Calculated properties

optB88-vdW run on CdI2-type MgI2, -0.8% biaxial strain in the (0001) plane finished: V/N = 34.8 Å³ per atom [expt.: unstrained MgI2 (P-3m1): volume = 34.18 Å³/atom (150 K, diffraction)]
GFN1-xTB (tight binding) run on WMo2ReS8 (Cm, no. 8), -4.5% uniaxial strain along [010] (remark: doubtful: it relaxed to a cell whose proportions differ from the given one's by over 8%) finished: V/N = 17.0 Å³ per atom
PET-MAD-S 1.6 (machine-learned potential) run on Mg2SSe (P-4m2) finished: V/N = 24.5 Å³ per atom
vdW-DF-cx run on BP (P63/mmc) finished: V/N = 15.7 Å³ per atom [expt.: BP (F-43m): volume = 11.77 Å³/atom (diffraction)]